First-principles data

compound, symmetry, system, functional, result, observed
rock-salt strontium telluride, -, -, r²SCAN, unit-cell edge length a 6.712 Å; D_calc 4.728 g/cm3; mean nearest-neighbour (NN) spacing 3.356 Å, "a = 6.66 Å (cF8), density 4.83 g/cm³ (rock-salt)"
manganese arsenide, Pnma, -, PBEsol, unit-cell edge length a 5.409 Å; b-axis length 3.374 Å; unit-cell parameter c 5.970 Å; D_calc 7.915 g/cm3; mean nearest-neighbour (NN) spacing 2.335 Å; minimum nearest-neighbour distance for Mn 2.335 Å, MnAs (phase not stated): density 6.18 g/cm³ (hexagonal)
Li₂H₂SeO₅, P2₁, -0.8% [001] uniaxial strain, PBEsol, unit-cell edge length a 5.635 Å; b-axis length 4.948 Å; unit-cell parameter c 8.381 Å; D_calc 2.595 g/cm3; mean nearest-neighbour (NN) spacing 1.514 Å; minimum distance from H to its nearest neighbors 0.992 Å, "Li2H2SeO5 (P21): a = 5.586, b = 5.009, c = 8.435 Å (single crystal, 100 K, single-crystal X-ray diffraction, on the paper's own axes); unstrained Li2H2SeO5 (monoclinic, P21): density 2.56 g/cm³"
CrTlAg₂F₆, P4/mnc, -, PBE+U, unit-cell edge length a 6.136 Å; unit-cell parameter c 8.848 Å, -